Simulation summary

* InAl2Sb2As (space group Imm2): PET-OMAD-S (machine-learned potential) (remark: without LO-TO splitting) highest optical phonon frequency at Γ 332 cm⁻¹
* 2H-ZnS: GGA-PBE (remark: without LO-TO splitting) highest optical phonon frequency at Γ 322 cm⁻¹; vs experimental value: ZnS (F-43m): highest zone-centre phonon 277 cm⁻¹ (Raman scattering at room temperature)
* Ga5NP3As (space group Imm2): GGA-PBEsol (remark: without LO-TO splitting) highest optical phonon frequency at Γ 449 cm⁻¹
* LaScAl₂O₆ (space group Imm2), P = 3 GPa: GGA-PBEsol (remark: without LO-TO splitting) highest optical phonon frequency at Γ 765 cm⁻¹
* Si: GFN1-xTB (tight binding) (remark: without LO-TO splitting) highest optical phonon frequency at Γ 440 cm⁻¹; vs experimental value: highest zone-centre phonon 519.5 cm⁻¹ (diamond, Raman)
* hexagonal NbB₂, (0001) in-plane biaxial strain of +2.4%, no out-of-plane cell relaxation: PET-OMAD-S (machine-learned potential) (remark: without LO-TO splitting) highest optical phonon frequency at Γ 692 cm⁻¹
* GaAlP2 (space group P3m1): r²SCAN (remark: without LO-TO splitting) highest optical phonon frequency at Γ 441 cm⁻¹
* ScInN₂ (space group C2/m): GGA-PBEsol (remark: without LO-TO splitting) highest optical phonon frequency at Γ 582 cm⁻¹